First-principles data

formula; space group; experimental value; functional; volume [Å³/atom]
AlRu₂La₂; Immm; -; DFT (r2SCAN); 21.9
IrRh₃Ba₂P₄; P4̄m2; -; DFT (r2SCAN); 19.9
CuSe3Br; Pmna; volume = 24.80 Å³/atom (diffraction); r2SCAN+rVV10; 24.9
ZnAu2I4; I41/a; -; r2SCAN+rVV10; 35.8
NiGa; P6/mmm; NiGa (Pm-3m): volume = 12.02 Å³/atom (diffraction); DFT (r2SCAN); 13.9
Rh₄LaCsAs₄; P4/mmm; -; DFT (PBEsol); 20.9
SnRu; P6/mmm; -; DFT (r2SCAN); 19.7
SnNaBr₃; R3̄; -; r2SCAN+rVV10; 32.6
HgAg₂I₄; I4̄; volume = 36.01 Å³/atom (diffraction); DFT (r2SCAN); 38.2
Cu₂KSe₂; I4/mmm; Cu2KSe2 (Fmmm): volume = 21.91 Å³/atom (diffraction); DFT (PBE); 22.1
MgNaH₃; R3̄; MgNaH3 (Pnma): volume = 11.38 Å³/atom (diffraction); DFT (r2SCAN); 11.8
PbZrCo₂; Fm3̄m; -; DFT (r2SCAN); 16.0
IrLiSe₂; P6₃/mmc; -; DFT (r2SCAN); 19.3
LiSb3O8; Cmmm; LiSb3O8 (P21/c): volume = 11.20 Å³/atom (diffraction); r2SCAN+rVV10; 11.1
Ca₄Li₂O₅; P3̄m1; -; DFT (r2SCAN); 12.3
Cd₂CaTeO₆; Pc; -; DFT (r2SCAN); 12.7
NaAlGeO4; Pc; -; DFT (r2SCAN); 14.0
InPd₆Po₂; P4mm; -; DFT (r2SCAN); 19.7
RaKAs; F4̄3m; -; r2SCAN+rVV10; 41.2
tetragonal InTe; I4/mcm; InTe (Fm-3m): volume = 29.22 Å³/atom (diffraction); r2SCAN+rVV10; 32.0
K3BaH5; P-3m1; -; DFT (r2SCAN); 21.9
IrOs₃Zr₂; Cmcm; -; DFT (r2SCAN); 16.7
IrSi; P6₃/mmc; IrSi (Pnma): volume = 13.99 Å³/atom (diffraction); DFT (PBE); 15.2
CoB; Pnma; volume = 7.86 Å³/atom (diffraction); DFT (r2SCAN); 7.5
Ni₈YCa₂Sr; R3m; -; DFT (r2SCAN); 15.4
Ni₃Sb₃Te; P3m1; -; DFT (r2SCAN); 19.7
defect chalcopyrite Al₂HgSe₄; I4̄; volume = 24.99 Å³/atom (diffraction); hybrid DFT (HSE06); 26.2
orthorhombic SnCaO₃; -; volume = 12.42 Å³/atom (diffraction); r2SCAN+rVV10; 12.3
Al₄CoDySi₂; P4/mmm; -; DFT (r2SCAN); 16.6
Pt₂Na₂O₃; P4₁2₁2; -; DFT (r2SCAN); 14.1
PaC; Cmcm; -; r2SCAN+rVV10; 15.8
MoHfB₄; Immm; -; DFT (r2SCAN); 9.3